DFT results

[TM] HfTaGa in No. 129: formation energy = -0.40 eV per atom
[PET-MAD-S 1.6+D3(BJ) (machine-learned potential)] AlSbSiS in No. 156: stiffness matrix element C44 = 12.19 GPa, Poisson's ratio from the Hill-averaged bulk and shear moduli = 0.229
[PBEsol] Y₂ZrN₃ in No. 164, at 8 GPa: minimum optical phonon frequency ω_min at the Γ point (imaginary modes negative) = 145.8 cm^-1
[PET-OMAD-S (machine-learned potential)] Al₄PAs₂Sb in No. 160: stiffness matrix element C44 = 30.29 GPa, Poisson's ratio from the Hill-averaged bulk and shear moduli = 0.282, theoretical Vickers hardness (Hv, empirical model) = 5.024 GPa, speed of sound (longitudinal, polycrystalline) = 5.517 km/s, polycrystalline transverse sound velocity = 3.039 km/s, Debye characteristic temperature from elastic data = 351.3 K
[r2SCAN] BaSrMgSb₂ in No. 36: D_calc = 4.540 g/cm^3, average distance from each atom to its closest neighbor = 3.107 angstrom, a-axis length = 4.867 angstrom, unit-cell parameter b = 18.68 angstrom, c-axis lattice parameter = 7.931 angstrom, mean distance between the magnesium site and the 4 closest atoms = 2.938 angstrom
[PBEsol] V₃Co₆ZnGa₂ in No. 71: net spin moment = 0.42 μB/atom
[PBEsol] MnRu₃Sn₈ in No. 89: net spin moment = 0.26 μB/atom
[MACE-MPA-0 (machine-learned potential)] AgGaZn₅ in No. 123: formation energy = 0.05 eV per atom
[PBEsol] Mg₂ZnO₃ in No. 129, -1.5% uniaxial strain along [100]: strain energy Es = 1.900 meV/atom, uniaxial stress (tension positive) = -4.274 GPa
[r2SCAN] BaZnGe in P63/mmc: minimum optical phonon frequency ω_min at the Γ point (imaginary modes negative) = 65.60 cm^-1
[r2SCAN] Sc4TiO8 in C2/m, +0.75% biaxial strain in the (010) plane: mean atomic volume = 12.3 Å3/atom
[HSE06] Zr₂TeS in No. 26: theoretical band-gap energy = 0.00 eV
[r2SCAN] PbSiTeO₆ in No. 149, on the lattice of PbGeTeO6: static k value = 20.8
[Stillinger-Weber (force field)] Cd2Zn4SeS5 in P1: mean atomic volume = 22.0 Å3/atom
[r²SCAN+SOC] IrGe in P63/mmc: mean atomic volume = 16.2 Å3/atom; vs lab value: IrGe (Pnma): volume 15.37 Å³/atom (diffraction)
[PET-OMat-S+D3(BJ) (machine-learned potential)] Na₂PtI₆ in No. 148: stiffness matrix element C44 = 10.77 GPa, Poisson's ratio from the Hill-averaged bulk and shear moduli = 0.291
[MS0] In₃GaAsSb₃ in No. 160: mean atomic volume = 31.9 Å3/atom
[M06-SX] Hg₂Zn₂Se₃Te in No. 160: theoretical Eg (direct) = 0.710 eV
[PBEsol] Li2CdSiSeSTe2 in Cm: modulus of rigidity (Hill average) = 13.46 GPa, Young's modulus (Voigt–Reuss–Hill average) = 35.62 GPa, largest normal-mode wavenumber at the simulation cell's Brillouin-zone center = 463.2 cm^-1, excess enthalpy over a mechanical mixture of Fmm2 Li₂CdSiSe₂Te₂ and Fmm2 Li₂CdSiS₂Te₂ = -1.754 meV/atom, Poisson's ratio from the Hill-averaged bulk and shear moduli = 0.323, speed of sound (longitudinal, polycrystalline) = 3.480 km/s
[r²SCAN+D3(BJ)] Ba₃SrTe₂Br₄ in No. 6: mean atomic volume = 40.8 Å3/atom
[PBEsol] CrSnS₂ in No. 166 (remark: not the ground state): minimum optical phonon frequency ω_min at the Γ point (imaginary modes negative) = 23.47 cm^-1
[BEEF-vdW] ScBi₂S₄Br in No. 12 (remark: without LO-TO splitting): highest Γ-point phonon frequency = 289 cm^-1
[HLE16] CuAgCdSiSe₂Te₂ in No. 1: electron band mass = 0.17 m0
[PBEsol] BaZn₃In in No. 107: a-axis length = 4.632 angstrom, c-axis lattice parameter = 10.72 angstrom, D_calc = 6.471 g/cm^3, average distance from each atom to its closest neighbor = 2.794 angstrom
[LAK] MnPd₂In in No. 225: formation energy = -0.53 eV per atom
[revTPSS] NaCuS in No. 187: mean atomic volume = 18.1 Å3/atom
[SOGGA] Ni4MgSb in C2/m: formation energy = -0.13 eV per atom
[PET-MAD-S 1.6 (machine-learned potential)] ScAgS₂ in No. 113: formation energy = -1.43 eV per atom
[HSE06+D3(BJ)] Cu₂TiCl₆ in No. 146 (remark: doubtful): orientationally averaged effective hole mass (harmonic average) = 1.314 m0
[PBEsol] AuGa in P63/mmc, on the lattice of AuSn: density of states within about 0.2 eV of the Fermi energy = 0.604 states/eV per atom, average vF = 6.874 10⁵ m/s, polarization-averaged intraband plasma energy = 6.380 eV, ωp (basal plane) = 6.729 eV, c-axis Drude plasma frequency = 5.618 eV, mean ρ0 × λ over crystal directions = 10.37 10⁻¹⁶ Ω m²
[r2SCAN] In₂S in No. 164: D_calc = 5.690 g/cm^3, average distance from each atom to its closest neighbor = 2.842 angstrom, a-axis length = 3.992 angstrom, c-axis lattice parameter = 5.532 angstrom, mean distance between the sulfur site and the 6 closest atoms = 2.842 angstrom; vs lab value: In2S (phase not stated): density 5.87 g/cm³
[rVV10] hexagonal GeSb₄Te₇ in No. 164, +0.75% uniaxial strain along [11-20]: mean atomic volume = 33.2 Å3/atom